DFT results

YLa3O6 (space group R-3) was studied in PBE, where its electron effective mass m* equals 0.60 m₀.
MoTaS4 (space group P-6m2) (+2% biaxial strain in the (0001) plane) was studied in PW91, where its DOS within ~0.2 eV of EF equals 0.400 states/eV per atom.
A 2D sheet of cobalt(II) bromide (CoBr2) was studied in LDA, where its net magnetic moment μ equals 0.96 Bohr magnetons per atom.
Experiment gives unstrained GaFe3 (Pm-3m) a volume of 12.67 Å³/atom (diffraction). L12 GaFe3 (space group Pm-3m) (-2.4% uniaxial strain along [001]) was studied in PBE, where its volume equals 12.2 Å³/atom.
When NiSi (Pnma) is measured, the volume is 12.15 Å³/atom (diffraction). MnP-type NiSi (space group Pnma) was studied in SevenNet-l3i5 (machine-learned potential), where its volume equals 12.2 Å³/atom.
potassium hexafluoromanganate(IV) (K2MnF6) (space group Fm-3m) was studied in rVV10+U, where its computed bandgap energy equals 3.59 eV.
Within LDA, Al2NAs (space group P3m1) is found to have a formation enthalpy of -0.69 eV atom⁻¹.
Within revPBE, Zr2Ti3N5 (space group R-3m) (at 1.5 GPa) is found to have a computed bandgap energy of 0.00 eV.
In experiments on InSb (F-43m), the volume is 34.12 Å³/atom (diffraction). super-Cmcm indium antimonide was studied in PBEsol, where its volume equals 27.0 Å³/atom.
Within WC, NaNb4O5F (space group P4/mmm) (+2% biaxial strain in the (001) plane) is found to have a computed bandgap energy of 0.00 eV.
Hf2BiKO6 (space group Amm2) (at 15 GPa) was studied in PBEsol, where its volume equals 12.8 Å³/atom.
V2MnCoO7 (space group C2) was studied in LDA, where its net magnetic moment μ equals 0.55 Bohr magnetons per atom.
Within PBE, AlGaYN3 (space group Cm) (Cm order with 57% unlike pairs) is found to have a volume of 13.1 Å³/atom.
Co2SiGe (space group P4/mmm) (-2% uniaxial strain along [110]) was studied in r2SCAN, where its DOS within ~0.2 eV of EF equals 0.301 states/eV per atom, its mean magnitude of the group velocity on the Fermi surface equals 5.182 10⁵ m/s, its near-EF spin polarization equals -13.77 % and its largest atomic spin magnetic moment equals 0.957 Bohr magnetons.
copper iron selenide (CuFeSe2) (space group P3m1) was studied in MS2, where its DOS within ~0.2 eV of EF equals 1.048 states/eV per atom, its mean magnitude of the group velocity on the Fermi surface equals 1.877 10⁵ m/s, its near-EF spin polarization equals -44.13 % and its largest atomic spin magnetic moment equals 3.400 Bohr magnetons.
Ga6Al2Te3Se3S2 (space group Pm) (at 6 GPa) was studied in HSE06@PBE, where its computed bandgap energy equals 1.03 eV.
Within PBEsol, GaInNSb (space group P3m1) (remark: without LO-TO splitting) is found to have a maximum zone-center phonon frequency (no LO-TO splitting) of 535 cm-1.
Within r2SCAN+rVV10, NbFeS4 (space group P-6m2) (no spin) (remark: doubtful: it includes the strain energy of another functional's geometry) is found to have an energy relative to the ferromagnetically initialized state of 393.9 meV per Fe atom.
BiCs3SbBr9 (space group P3m1) was studied in PBEsol, where its hole eff. mass (directional harmonic avg.) equals 1.050 m₀.
Within HSEsol+SOC, InBPAs (space group R3m) is found to have a computed bandgap energy of 0.59 eV.
Sn2ScTaO6 (space group Fm-3m) (at 20 GPa) was studied in r2SCAN, where its volume equals 12.2 Å³/atom.
CdAs2O6 (space group P-31m) (on the lattice of MnAs2O6) was studied in PET-OMat-S (machine-learned potential), where its minimum optical phonon frequency ω_min at the Γ point (imaginary modes negative) equals 143.1 cm-1.
Mn3VN (space group Pm-3m) was studied in SevenNet-l3i5 (machine-learned potential), where its compression modulus equals 153 GPa.
Within r2SCAN+rVV10, a 2D sheet of ZrSSe (remark: doubtful) is found to have an electron affinity χ of 5.23 eV.